Computed values

[EAM (force field)] L10 NiFe [P4/mmm]: K0 = 139 GPa
[DFT-PBE] phenacite-type trigermanium tetranitride, ε_[0001] = -1.6%, uniaxial: softest optical mode frequency at q = 0 (negative if unstable) = 105.6 cm^-1, relative permittivity εr (electronic contribution, averaged over directions) = 5.202
[EAM (force field)] TaWMo3Cu [R3m]: G_VRH = 90.01 GPa, Hill-averaged Young's modulus = 238.8 GPa, elastic tensor component C11 = 352.2 GPa, elastic tensor component C12 = 167.3 GPa, elastic tensor component C13 = 168.7 GPa, elastic tensor component C33 = 348.4 GPa
[PBEsol+D3] GaIn3Te4 [P3m1] (remark: without LO-TO splitting): highest optical phonon frequency at Γ = 249 cm^-1
[WC] HfZr2N3 [P-3m1]: density of states within about 0.4 eV of the Fermi energy = 0.321 states/eV per atom
[DFT-r2SCAN] BaNb2O6Sr [P4/mmm], 10 GPa: V/N = 12.8 Å3/atom
[DFT (LDA)] Se5TeZr3 [P3m1] (remark: doubtful: it includes the strain energy of another functional's geometry): heat of formation = -1.25 eV atom⁻¹
[MACE-MPA-0 (machine-learned potential)] GeSi2Sn [R3m], biaxially strained by -2.4% in the (0001) plane: ΔE vs. the undeformed cell = 11.55 meV atom⁻¹, average of the two in-plane principal stresses (tension taken as positive) = -3.190 GPa
[LAK] GeIrRuSi [P4mm]: theoretical energy band gap = 0.00 eV
[PET-OMAD-S (machine-learned potential)] YSc3Al3N7 [R3m]: elastic tensor component C44 = 134.3 GPa, Poisson's ratio νH in the Hill approximation = 0.213, longitudinal sound speed in the polycrystalline material = 9.375 km/s, transverse wave speed cT in a polycrystalline solid = 5.664 km/s, elastic Debye temperature θD = 855.5 K
[DFT-r2SCAN] Al3C5Hf3 [P6_3/mmc], biaxially strained by -1% in the (10-10) plane: unit cell dimension c = 27.08 Å, D_calc = 8.769 g/cc, nearest-neighbor distance averaged over all atoms = 2.110 Å, minimum first-shell distance around C = 1.908 Å, distance from C to its farthest first-shell neighbor = 2.348 Å, εzz (z normal to the (10-10) plane) = 0.480 %
[GFN1-xTB (tight binding)] hexagonal-diamond germanium: V/N = 24.3 Å3/atom [measured: Ge (Fd-3m): volume 22.63 Å³/atom (diffraction)]
[DFT-PBE] CuMo [P4/nmm], cell parameters taken from TiCu: density of states within about 0.2 eV of the Fermi energy = 0.656 states/eV per atom, mean Fermi velocity ⟨vF⟩ = 3.596 10⁵ m/s
[PET-MAD-S 1.6+D3(BJ) (machine-learned potential)] Sc3AlN4 [R-3m], -0.8% uniaxial strain along [0001]: ΔE vs. the undeformed cell = 0.904 meV atom⁻¹, uniaxial stress (+ tensile, − compressive) = -3.570 GPa
[WC] layered perovskite SRO214 [I4/mmm]: density of states within about 0.2 eV of the Fermi energy = 0.479 states/eV per atom
[rev-vdW-DF2] thortveitite (scandium pyrosilicate) [C2/m]: CBM effective mass = 2.04 mₑ